TM gives W2B (I4/mcm, #140) a density of states within about 0.2 eV of the Fermi level of 0.568 states/eV per atom.

optB88-vdW predicts that CoAl7 (P2/m, #10) has a density of states within about 0.2 eV of the Fermi level of 0.448 states/eV per atom.

optB88-vdW predicts that Lu2SnSe (R-3m, #166) (remark: doubtful: the cell isn't fully relaxed) has a density of states within about 0.2 eV of the Fermi level of 0.390 states/eV per atom and a mean Fermi velocity of 4.404 10⁵ m/s.

BEEF-vdW predicts that Fe3Ge (Pm-3m, #221) (uniaxial strain ε = -1% along [111]) has a density of states within about 0.2 eV of the Fermi level of 0.799 states/eV per atom, a mean Fermi velocity of 2.648 10⁵ m/s, a spin polarisation near the Fermi level of -37.44 %, a largest spin moment on one atom of 2.238 μB, an energy relative to the unstrained cell of 0.994 meV/atom and a uniaxial stress, positive in tension of -2.640 GPa. Measurements on unstrained Fe3Ge (Pm-3m) find an ordered moment of 2.2 μB (for Fe, by magnetisation measurements).

TPSS gives VN (P-62m, #189) (same cell size and shape as TiN) a density of states within about 0.2 eV of the Fermi level of 0.377 states/eV per atom.

LDA gives NbTiB4 (P6/mmm) a density of states within about 0.2 eV of the Fermi level of 0.233 states/eV per atom.

PBEsol+SOC gives TiMoNiAl (F-43m, #216) a density of states within about 0.2 eV of the Fermi level of 1.218 states/eV per atom.

HSE06 gives BaZn4La (F-43m) a density of states within about 0.2 eV of the Fermi level of 0.685 states/eV per atom.

LDA gives LaMgPd2Zn (I-4m2, #119) a density of states within about 0.2 eV of the Fermi level of 0.491 states/eV per atom.

LDA predicts that TaV2W2Mo (Amm2) (on the lattice of TaNb2W2Mo) has a density of states within about 0.2 eV of the Fermi level of 1.032 states/eV per atom.

optB88-vdW predicts that Hf2TaIr (P4/mmm, #123) (same cell size and shape as Hf2TaNi) has a density of states within about 0.2 eV of the Fermi level of 0.902 states/eV per atom and a mean Fermi velocity of 3.471 10⁵ m/s.

HSE06 predicts that MgNbRh2 (P4/mmm, #123) has a density of states within about 0.2 eV of the Fermi level of 0.693 states/eV per atom and a mean Fermi velocity of 4.187 10⁵ m/s.

LDA+SOC predicts that SrLiCu2 (R-3m, #166) (remark: doubtful) has a density of states within about 0.2 eV of the Fermi level of 0.367 states/eV per atom.

LDA gives HfPtZn2 (F-43m, #216) a density of states within about 0.2 eV of the Fermi level of 0.386 states/eV per atom, a mean Fermi velocity of 4.217 10⁵ m/s, a shear modulus (Hill average) of 23.20 GPa, a Young's modulus (Hill average) of 66.61 GPa, an elastic constant C11 of 176.2 GPa and an elastic constant C12 of 169.3 GPa.

r2SCAN+SOC predicts that B19 VPt (uniaxial strain ε = +0.8% along [010]) has a density of states within about 0.2 eV of the Fermi level of 0.963 states/eV per atom, a mean Fermi velocity of 3.095 10⁵ m/s, an energy relative to the unstrained cell of 1.303 meV/atom and a uniaxial stress, positive in tension of 3.761 GPa.

HSE06 predicts that WC-type ZrTe (uniaxial strain ε = +1.5% along [11-20]) has a density of states within about 0.2 eV of the Fermi level of 0.098 states/eV per atom, an energy relative to the unstrained cell of 1.626 meV/atom and a uniaxial stress, positive in tension of 1.457 GPa.

BEEF-vdW gives SrCd2PtPb (I4mm, #107) a density of states within about 0.2 eV of the Fermi level of 0.548 states/eV per atom.

r²SCAN gives FeBi2 (I4/mcm) a density of states within about 0.2 eV of the Fermi level of 0.677 states/eV per atom, a spin polarisation near the Fermi level of -49.28 %, a shear modulus (Hill average) of 22.88 GPa, a Young's modulus (Hill average) of 61.60 GPa, an elastic constant C11 of 102.1 GPa and an elastic constant C12 of 43.29 GPa.

PBEsol predicts that W (Im-3m) (+1.5% uniaxial strain along [110]) has a density of states within about 0.2 eV of the Fermi level of 0.468 states/eV per atom, a mean Fermi velocity of 8.153 10⁵ m/s, a Drude plasma energy (mean over directions) of 7.732 eV, a resistivity times mean free path, ρλ (mean over directions) of 8.021 10⁻¹⁶ Ω m², an energy relative to the unstrained cell of 4.057 meV/atom and a uniaxial stress, positive in tension of 5.529 GPa. Experimentally, W (Im-3m) has a product of resistivity and mean free path of 10.1 10⁻¹⁶ Ω m² (film, by Fuchs' model, Fuchs-Sondheimer fit of resistivity against thickness). Experimentally, unstrained W (Im-3m) has a plasma energy of 6.2 eV (295 K, Drude fit).

MS-PBEl gives V3C2N (Immm) (+0.5% biaxial strain in the (001) plane) a density of states within about 0.2 eV of the Fermi level of 0.612 states/eV per atom.

r2SCAN+SOC gives ZnIn2 (I4/mcm) a density of states within about 0.2 eV of the Fermi level of 0.352 states/eV per atom.

WC+SOC predicts that Rh3Cu (P4/mmm, #123) has a density of states within about 0.2 eV of the Fermi level of 1.048 states/eV per atom and a mean Fermi velocity of 3.691 10⁵ m/s.

r2SCAN+rVV10 predicts that Rh2NiZn4 (I4/mmm, #139) has a density of states within about 0.2 eV of the Fermi level of 0.179 states/eV per atom.

BEEF-vdW gives TiNbGe (Pmmn, #59) (same cell size and shape as TiMoGe) a density of states within about 0.2 eV of the Fermi level of 0.740 states/eV per atom.

mBEEF predicts that Sr2Ru4Si2AsP (Amm2, #38) (under uniaxial strain of -3% in the [010] direction, other dimensions fixed) has a density of states within about 0.2 eV of the Fermi level of 0.453 states/eV per atom, an energy relative to the unstrained cell of 15.53 meV/atom and a uniaxial stress, positive in tension of -8.683 GPa.

rev-vdW-DF2 gives Y3Ag2Al (P4/mmm, #123) a density of states within about 0.2 eV of the Fermi level of 0.650 states/eV per atom.

LDA gives LiZr3 (P63/mmc) (remark: doubtful: the average over energy may be far from the value at the Fermi level itself, and can even change the other way) a density of states within about 0.2 eV of the Fermi level of 1.347 states/eV per atom.

r2SCAN+rVV10 gives MgCd2Sb2 (P-3m1) a density of states within about 0.2 eV of the Fermi level of 0.145 states/eV per atom.

r²SCAN predicts that CdPtNiZn (I-4m2) has a density of states within about 0.2 eV of the Fermi level of 0.327 states/eV per atom, a mean Fermi velocity of 8.064 10⁵ m/s, a Drude plasma energy (mean over directions) of 6.545 eV, a Drude plasma energy (in the basal plane) of 5.793 eV, a Drude plasma energy (along c) of 7.835 eV and a resistivity times mean free path, ρλ (mean over directions) of 10.24 10⁻¹⁶ Ω m².

LDA predicts that PdAu2AgIn (P3m1, #156) has a density of states within about 0.2 eV of the Fermi level of 0.348 states/eV per atom.

r²SCAN predicts that tetragonal SrCuO2 ([110], [001] shear strain component = +2.25%) has a density of states within about 0.2 eV of the Fermi level of 0.173 states/eV per atom, a mean Fermi velocity of 6.939 10⁵ m/s, an energy relative to the unstrained cell of 1.143 meV/atom and a shear stress of 1.238 GPa.

BLYP predicts that BaPtGa (P-6m2, #187) has a density of states within about 0.2 eV of the Fermi level of 0.758 states/eV per atom, a mean Fermi velocity of 4.400 10⁵ m/s, a shear modulus (Hill average) of 11.99 GPa, a Young's modulus (Hill average) of 33.26 GPa, an elastic constant C11 of 74.04 GPa and an elastic constant C12 of 57.81 GPa.